{"formula": "δ-Al₃Pd₂", "xc": "DFT-PBEsol", "electronic density of states near the Fermi level (within about 0.2 eV) [states/eV per atom]": 0.242}
{"formula": "WC-type niobium mononitride", "case": "(112̄0)-oriented surface, 7.3 Å thick film", "xc": "DFT-PBEsol", "electronic density of states near the Fermi level (within about 0.2 eV) [states/eV per atom]": 0.569}
{"formula": "cubic niobium monocarbide", "case": "(001)-oriented surface, 9.0 Å thick film", "xc": "DFT-PBE", "electronic density of states near the Fermi level (within about 0.2 eV) [states/eV per atom]": 0.410}
{"formula": "Al₃Rh", "sg": "Pm3̄m", "xc": "WC", "electronic density of states near the Fermi level (within about 0.2 eV) [states/eV per atom]": 0.313, "⟨vF⟩ [10⁵ m/s]": 6.161}
{"formula": "hexagonal iron germanide", "xc": "DFT-PBEsol", "electronic density of states near the Fermi level (within about 0.2 eV) [states/eV per atom]": 0.790, "DOS spin polarization near EF [%]": -56.52, "maximum local spin moment [Bohr magnetons]": 1.343, "measured": "ordered moment = 1.6 μB (single crystal, for Fe, 4.2 K, single-crystal neutron diffraction)"}
{"formula": "HfZrN2", "sg": "P-6m2", "case": "(11-20) surface, 9.5 Å film", "xc": "DFT-PBEsol", "electronic density of states near the Fermi level (within about 0.2 eV) [states/eV per atom]": 0.507}
{"formula": "FeB-type TiSi", "sg": "Pnma", "case": "(001) surface, 5.0 Å film", "xc": "DFT (LDA)", "electronic density of states near the Fermi level (within about 0.2 eV) [states/eV per atom]": 1.219}
{"formula": "Al₂NiRu", "sg": "P4/mmm", "xc": "DFT-PBEsol", "electronic density of states near the Fermi level (within about 0.2 eV) [states/eV per atom]": 0.347, "⟨vF⟩ [10⁵ m/s]": 5.329}
{"formula": "AgCu₂Sn", "sg": "Pmn2₁", "case": "(100)-oriented surface, 6.7 Å thick film", "xc": "revPBE", "electronic density of states near the Fermi level (within about 0.2 eV) [states/eV per atom]": 0.369}
{"formula": "CN₂Zr₃", "sg": "Immm", "case": "(010)-oriented surface, 6.9 Å thick film", "xc": "optB88-vdW", "electronic density of states near the Fermi level (within about 0.2 eV) [states/eV per atom]": 0.301}
{"formula": "SrLa", "case": "(11-20) film, about 12 Å thick, with Ba for the outermost Sr", "xc": "DFT-PBEsol", "electronic density of states near the Fermi level (within about 0.2 eV) [states/eV per atom]": 2.066}
{"formula": "InBi", "case": "(100) film, about 12 Å thick, with P for the outermost Bi", "xc": "DFT-PBE", "remark": "doubtful", "electronic density of states near the Fermi level (within about 0.2 eV) [states/eV per atom]": 0.302}
{"formula": "MoReSe₄", "sg": "Cm", "case": "2D form, 3L", "xc": "DFT (LDA)", "electronic density of states near the Fermi level (within about 0.2 eV) [states/eV per atom]": 0.417}
{"formula": "epsilon-Au₃In", "case": "(001)-oriented surface, 10.3 Å thick film", "xc": "DFT-PBE", "electronic density of states near the Fermi level (within about 0.2 eV) [states/eV per atom]": 0.340}
{"formula": "Al₂Li₃", "sg": "R3̄m", "case": "(0001)-oriented surface, 18.8 Å thick film", "xc": "DFT-PBE", "electronic density of states near the Fermi level (within about 0.2 eV) [states/eV per atom]": 0.387}
{"formula": "AgAlCu", "sg": "Imm2", "xc": "DFT-PBEsol", "electronic density of states near the Fermi level (within about 0.2 eV) [states/eV per atom]": 0.225, "⟨vF⟩ [10⁵ m/s]": 10.96}
{"formula": "1T-iron(II) chloride", "case": "2D form, 2L", "xc": "rev-vdW-DF2", "electronic density of states near the Fermi level (within about 0.2 eV) [states/eV per atom]": 0.804, "DOS spin polarization near EF [%]": -100, "maximum local spin moment [Bohr magnetons]": 3.498}
{"formula": "CSeTa₂", "sg": "Imm2", "case": "(010)-oriented surface, 4.8 Å thick film", "xc": "DFT (LDA)", "electronic density of states near the Fermi level (within about 0.2 eV) [states/eV per atom]": 0.664}
{"formula": "ScVGe4", "sg": "F222", "xc": "DFT-PBEsol", "electronic density of states near the Fermi level (within about 0.2 eV) [states/eV per atom]": 0.426}
{"formula": "niobium diselenide", "sg": "P6₃/mmc", "case": "2D form, layer number N = 1", "xc": "DFT (LDA)", "electronic density of states near the Fermi level (within about 0.2 eV) [states/eV per atom]": 0.694}
{"formula": "AlB2-type zirconium diboride", "sg": "P6/mmm", "xc": "RPBE", "electronic density of states near the Fermi level (within about 0.2 eV) [states/eV per atom]": 0.101}
{"formula": "Ba-122 (Ba-122)", "case": "(100)-oriented surface, 11.7 Å thick film", "xc": "RPBE", "remark": "doubtful", "electronic density of states near the Fermi level (within about 0.2 eV) [states/eV per atom]": 1.097}
{"formula": "BiPb", "sg": "Fm3̄m", "case": "(001)-oriented surface, 6.4 Å thick film", "xc": "DFT (LDA)", "remark": "doubtful", "electronic density of states near the Fermi level (within about 0.2 eV) [states/eV per atom]": 0.622}
{"formula": "L12 Pt₃Ti", "case": "(111)-oriented surface, 6.8 Å thick film", "xc": "DFT (LDA)", "electronic density of states near the Fermi level (within about 0.2 eV) [states/eV per atom]": 0.661}